Formula, Space group, Theory, Result, measured
rocksalt RbF, -, DFT (PBE), Voigt–Reuss–Hill shear modulus 13.14 GPa; Young's modulus (Voigt–Reuss–Hill average) 33.46 GPa; second-order elastic constant C11 48.63 GPa; second-order elastic constant C12 12.59 GPa; second-order elastic constant C44 10.61 GPa, "shear modulus = 12.7 GPa, Young's modulus = 33.35 GPa (NaCl structure, polycrystal, 298 K, Voigt-Reuss-Hill average of single-crystal constants, from single-crystal elastic constants), C11 = 55.3 GPa (295 K), C12 = 12.5 GPa (rock salt, single crystal), C44 = 9.25 GPa (rocksalt)"
Al2NP, R3m, PBE+D3(BJ), Voigt–Reuss–Hill shear modulus 57.69 GPa; Young's modulus (Voigt–Reuss–Hill average) 148.3 GPa; second-order elastic constant C11 190.8 GPa; second-order elastic constant C12 64.31 GPa; second-order elastic constant C13 65.76 GPa; second-order elastic constant C33 277.0 GPa, -
ordered Cs0.25Rb0.75H, No. 221, PET-OMAD-S (machine-learned potential), Voigt–Reuss–Hill shear modulus 8.04 GPa; Young's modulus (Voigt–Reuss–Hill average) 18.32 GPa; highest zone-center phonon frequency of the computed cell 601.7 1/cm; ΔE_mix vs. Fm-3m CsH and Fm-3m RbH 7.31 meV per atom; Hill-averaged Poisson ratio 0.139; longitudinal wave velocity of the polycrystalline aggregate 2.539 km/s, -
LuAu2, I4/mmm, PET-OMAD-S (machine-learned potential), Voigt–Reuss–Hill shear modulus 41.81 GPa; Young's modulus (Voigt–Reuss–Hill average) 111.3 GPa; second-order elastic constant C11 134.4 GPa; second-order elastic constant C12 95.56 GPa; second-order elastic constant C13 80.53 GPa; second-order elastic constant C33 216.2 GPa, -
zincblende ZnSe, No. 216, DFT (PBEsol), Voigt–Reuss–Hill shear modulus 28.72 GPa; Young's modulus (Voigt–Reuss–Hill average) 75.18 GPa; second-order elastic constant C11 89.28 GPa; second-order elastic constant C12 53.73 GPa; second-order elastic constant C44 39.61 GPa, "shear modulus = 28.9 GPa (polycrystal, ultrasonic pulse-echo overlap), Young's modulus = 67 GPa (polycrystal, standard CVD), C11 = 81 GPa (298 K), C12 = 50.7 GPa (cubic), C44 = 40.6 GPa (295 K, ultrasonic pulse echo)"
half-Heusler MgAuSn, -, PET-OMAD-S (machine-learned potential), Voigt–Reuss–Hill shear modulus 30.89 GPa; Young's modulus (Voigt–Reuss–Hill average) 81.08 GPa; second-order elastic constant C11 104.8 GPa; second-order elastic constant C12 55.63 GPa; second-order elastic constant C44 35.99 GPa; Hill-averaged Poisson ratio 0.312, -
PtCu2, No. 227, PET-OMAD-S (machine-learned potential), Voigt–Reuss–Hill shear modulus 63.09 GPa; Young's modulus (Voigt–Reuss–Hill average) 171.4 GPa; second-order elastic constant C11 262.6 GPa; second-order elastic constant C12 171.3 GPa; second-order elastic constant C44 78.35 GPa; Hill-averaged Poisson ratio 0.358, -
antifluorite Rb2Se, -, DFT (PBEsol), Voigt–Reuss–Hill shear modulus 7.03 GPa; Young's modulus (Voigt–Reuss–Hill average) 18.31 GPa; second-order elastic constant C11 26.74 GPa; second-order elastic constant C12 9.80 GPa; second-order elastic constant C44 6.20 GPa, -
B1 PbTe, -, DFT (LDA), Voigt–Reuss–Hill shear modulus 29.73 GPa; Young's modulus (Voigt–Reuss–Hill average) 74.23 GPa; second-order elastic constant C11 138.5 GPa; second-order elastic constant C12 4.45 GPa; second-order elastic constant C44 16.03 GPa, "shear modulus = 22.6 GPa, Young's modulus = 54.1 GPa (300 K, from measured sound speeds, ultrasonic pulse-echo), C11 = 107.2 GPa (302 K, ultrasonic pulse-echo), C12 = 7.64 GPa (altaite, 298 K), C44 = 13 GPa (rock salt, 300 K)"
Zr4C3N, No. 221, PET-OMAD-S (machine-learned potential), Voigt–Reuss–Hill shear modulus 153.7 GPa; Young's modulus (Voigt–Reuss–Hill average) 374.4 GPa; highest zone-center phonon frequency of the computed cell 542.4 1/cm; ΔE_mix vs. Fm-3m ZrC and Fm-3m ZrN -52.70 meV per atom; Hill-averaged Poisson ratio 0.218; longitudinal wave velocity of the polycrystalline aggregate 7.853 km/s, -
NiCuAl3, No. 156, PET-OMat-S (machine-learned potential), Voigt–Reuss–Hill shear modulus 78.50 GPa; Young's modulus (Voigt–Reuss–Hill average) 193.3 GPa; second-order elastic constant C11 221.8 GPa; second-order elastic constant C12 77.10 GPa; second-order elastic constant C13 51.64 GPa; second-order elastic constant C33 274.4 GPa, -
2H-SiC, -, DFT (PBEsol), Voigt–Reuss–Hill shear modulus 185.3 GPa; Young's modulus (Voigt–Reuss–Hill average) 434.9 GPa; second-order elastic constant C11 504.4 GPa; second-order elastic constant C12 109.9 GPa; second-order elastic constant C13 55.50 GPa, "SiC (6H, P63mc): Young's modulus = 442 GPa (ceramic, 298 K, hot-pressed SiC-N grade, minor sintering additives, about 0.6 wt% O); SiC (phase not stated): shear modulus = 169 GPa (296 K, listed among synthetic fibers)"
AlN, F-43m, DFT (PBEsol), Voigt–Reuss–Hill shear modulus 120.2 GPa; Young's modulus (Voigt–Reuss–Hill average) 300.6 GPa; second-order elastic constant C11 287.2 GPa; second-order elastic constant C12 157.7 GPa; second-order elastic constant C44 181.7 GPa, "AlN (P63mc): shear modulus = 131 GPa; AlN (hexagonal, P63mc): Young's modulus = 350 GPa (ceramic)"
PtNiAl3, P3m1, PET-OMat-S (machine-learned potential), Voigt–Reuss–Hill shear modulus 76.20 GPa; Young's modulus (Voigt–Reuss–Hill average) 193.4 GPa; second-order elastic constant C11 228.3 GPa; second-order elastic constant C12 97.01 GPa; second-order elastic constant C13 80.74 GPa; second-order elastic constant C33 287.9 GPa, -
wurtzite HgS, No. 186, PET-OMAD-S (machine-learned potential), Voigt–Reuss–Hill shear modulus 13.30 GPa; Young's modulus (Voigt–Reuss–Hill average) 37.07 GPa; energy relative to zinc blende -1.10 meV per atom; Hill-averaged Poisson ratio 0.394; longitudinal wave velocity of the polycrystalline aggregate 3.156 km/s; shear sound speed (polycrystalline) 1.320 km/s, "HgS (cinnabar, P3121): longitudinal speed of sound = 2.4 km/s, transverse speed of sound = 1.27 km/s"
Zr2RuSi, No. 194, PET-MAD-S 1.6 (machine-learned potential), Voigt–Reuss–Hill shear modulus 29.87 GPa; Young's modulus (Voigt–Reuss–Hill average) 83.12 GPa; second-order elastic constant C11 133.2 GPa; second-order elastic constant C12 114.1 GPa; second-order elastic constant C13 118.8 GPa; second-order elastic constant C33 218.9 GPa, -